Simulation summary

[a learned potential, on a structure that the potential relaxed and DFT didn't] Li2Hg (P6222): volume of the MLFF-optimized structure without DFT optimization = 16.94 Å^3/atom, E_f (MLIP energy and geometry, not DFT-relaxed) = -0.325 eV atom⁻¹, ML-potential decomposition energy (negative if stable, structure relaxed by the potential and not by DFT) = 22 meV/atom
[r2SCAN+rVV10] CuAlGeSiN4 (Pc): formation energy from the elements = -0.81 eV atom⁻¹
[r2SCAN+rVV10] Mo3Te2Se4 (C2/c): formation energy from the elements = -0.59 eV atom⁻¹
[r2SCAN] chalcopyrite BeSiN2 (I-42d), temperature: 300, grain: 20: lattice contribution to the thermal conductivity at room temperature, maximized over direction (Boltzmann equation, r2SCAN functional) = 205.05 W m-1 K-1, isotope-pure κph at room temperature, averaged over directions (BTE, r2SCAN) = 187.47 W m-1 K-1, 4-phonon to total scattering rate ratio for heat-carrying modes (phonon BTE, r2SCAN, 300 K) = 2.0 %, phonon mean free path at 50% cumulative lattice thermal conductivity at room temperature (BTE, r2SCAN) = 178.9 nm, lattice thermal conductivity κa at room temperature from r2SCAN BTE calculations = 166.58 W m-1 K-1, component of the lattice thermal conductivity tensor along b at room temperature (DFT-r2SCAN, BTE) = 166.58 W m-1 K-1
[PBEsol] Mg6Au3Sn (P4/mmm), (105)-oriented surface: specific surface energy = 0.78 J m-2
[r2SCAN+rVV10] w-BAs, (10-10)-oriented surface: specific surface energy = 1.46 J m-2
[r2SCAN+D4] Ti3Se4 (P63/m): formation energy from the elements = -1.38 eV atom⁻¹
[r2SCAN] AlGeF5 (P212121): volume per atom = 12.9 Å^3/atom
[r2SCAN] NiAl9 (P4/mmm): electrical resistivity at 300 K = 5.4 uOhm cm
[HSE06] CsMgF3 (R-3m): magnetic moment = 0.00 μB per atom
[HSE06] cristobalite-type BAsO4 (I-4): computed E_gap = 6.96 eV
[Boltzmann equation in r2SCAN] ZnTa2O6 (P42/mnm): coherence fraction κC/(κP + κC) at room temperature from r2SCAN BTE calculations = 15.41 %, lattice thermal conductivity anisotropy ratio κ_max/κ_min at room temperature (BTE, r2SCAN) = 1.14, lowest principal lattice thermal conductivity at room temperature from the phonon Boltzmann equation with r2SCAN force constants = 4.05 W m-1 K-1, mean phonon Γ/ω at room temperature (r2SCAN BTE) = 4.25 %, average lattice thermal conductivity at room temperature from the Boltzmann transport equation with r2SCAN = 4.42 W m-1 K-1, isotropically averaged lattice contribution to the thermal conductivity for a crystallite size of 20 nm at room temperature (DFT, r2SCAN) = 2.7 W m-1 K-1
[r2SCAN with the gap of HSE06, with independent particles] GaNbO4 (P2/c): k_film(193 nm) = 1.45, 193 nm refractive index (RI) of the film = 2.53
[r2SCAN+rVV10] SrI2·6H2O (P321), (0001)-oriented surface: specific surface energy = 0.29 J m-2
[r2SCAN] Cu2MnGe (I4/mmm), (112) surface: WF = 4.59 eV
[AMSET without the carriers' screening of phonons (r2SCAN's bands fitted to HSE06's, with spin-orbit coupling)] Rh3IrS6 (P-1), temperature: 900, bands: hse06, carriers: holes, doping: 19: AMSET-calculated hole mobility μh at 900 K = 65 cm2/V·s, AMSET-calculated p-type mobility at 900 K along the axis with the second-highest mobility = 52 cm2/V·s, fraction of hole scattering due to polar phonons in the pure crystal at 900 K = 78 %, hole POP scattering rate at 900 K (undoped crystal) = 19.5 per ps, AMSET carrier mobility at a p-type doping level of 10¹⁹ cm⁻³ and T = 900 K = 48 cm2/V·s, AMSET electrical conductivity at 900 K for a hole concentration of 10¹⁹ cm⁻³ = 77 S/cm
[r2SCAN+rVV10] K2Cd2Te3 (C2/c): volume per atom = 35.8 Å^3/atom
[HSE06] ZnSi2PN5 (Cm): computed E_gap = 4.08 eV
[r2SCAN+D4] GeSe (R-3m): volume per atom = 24.0 Å^3/atom; vs expt.: GeSe (Pnma): volume = 22.57 Å³/atom (diffraction)
[isotropic Eliashberg theory in r2SCAN] NaCl-type ScSe, spin-orbit: if heavy: superconducting critical temperature Tc from the isotropic Eliashberg equations = 10.2 K
[r2SCAN] BaSrMgWN4 (P21/m): magnetic moment = 0.00 μB per atom
[Boltzmann equation in PET-MAD, on a structure that the potential relaxed and DFT didn't] La2O3 (P-3m1), temperature: 300: mean lattice thermal conductivity κL at room temperature (BTE, machine learning potential) = 3.29 W m-1 K-1, MLIP-BTE lattice thermal conductivity κL in the best-conducting direction at room temperature = 3.47 W m-1 K-1, lattice thermal conductivity along the least conductive direction at room temperature (BTE, machine-learned potential) = 2.95 W m-1 K-1, lattice thermal conductivity anisotropy ratio κ_max/κ_min at room temperature (BTE, machine-learned potential) = 1.18, isotopically pure mean κL at room temperature (MLIP, BTE) = 3.30 W m-1 K-1, mean relative phonon linewidth at room temperature (BTE, machine-learning potential) = 4.46 %
[HSE06] BeZnSb4 (P41): computed E_gap = 1.15 eV
[r2SCAN] SrLa3Al6Th4Si6O10 (R3m): volume per atom = 18.3 Å^3/atom
[r2SCAN] Ba3W2O9 (R-3c): high-frequency dielectric constant ε∞ = 3.91, lowest optical phonon frequency at Γ = 57 cm-1, highest optical phonon frequency for q → 0 including the nonanalytic term = 861 cm-1, mean infrared-active phonon frequency = 99 cm-1
[r2SCAN0] Cs6Lu8O12(O2)3 (P-1): computed smallest valence-to-conduction band separation at the same k-point = 4.57 eV, volumetric mass density = 7.14 g/cm^3
[r2SCAN+rVV10] WO3 (Pnma): volumetric mass density = 7.86 g/cm^3, decomposition energy ΔEd (compound minus competing phases) = 72 meV/atom, atomization energy per atom = 6.50 eV atom⁻¹; vs expt.: WO3 (P21/c): density = 7.16 g/cm³ (crystalline, approximate), cohesive energy = 2439.8 kJ/mol (standard enthalpy of atomisation at 298 K)
[HSE06+D3] Li2HgSnTe4 (I-42m): formation energy from the elements = -0.55 eV atom⁻¹
[r2SCAN] ScTiN2 (C2/m): r2SCAN electron-phonon resistivity at room temperature in the lowest-resistivity direction, including any SOC correction = 15.74 uOhm cm
[r2SCAN] Ca9In3O2 (P-3m1), (0001)-oriented surface: WF = 3.66 eV
[Boltzmann equation in r2SCAN, with Y's mass set to 175] YTiSbO6 (Pna21), temperature: 300, mass of: Y, mass: 175.0: off-diagonal share of the phonon thermal conductivity at room temperature from r2SCAN Boltzmann transport with one atomic species assigned a different mass = 5.99 %, 4-phonon to total scattering rate ratio τ_4ph⁻¹/τ_tot⁻¹ for heat-carrying modes with one element's mass rescaled (phonon BTE, r2SCAN, 300 K) = 2.4 %, phonon MFP at 50% κL accumulation at room temperature from the r2SCAN BTE with the atomic mass of one element modified = 59.5 nm, κL along a at room temperature (BTE, r2SCAN, one element's mass modified) = 6.74 W m-1 K-1, b-axis lattice thermal conductivity at room temperature (BTE, r2SCAN) with the atomic mass of one element changed = 7.91 W m-1 K-1, κph ∥ c (300 K, phonon BTE, DFT-r2SCAN, modified mass for one element) = 10.19 W m-1 K-1
[HSE06] Ag3Cd3Ga11Te20 (R3): computed smallest valence-to-conduction band separation at the same k-point = 1.83 eV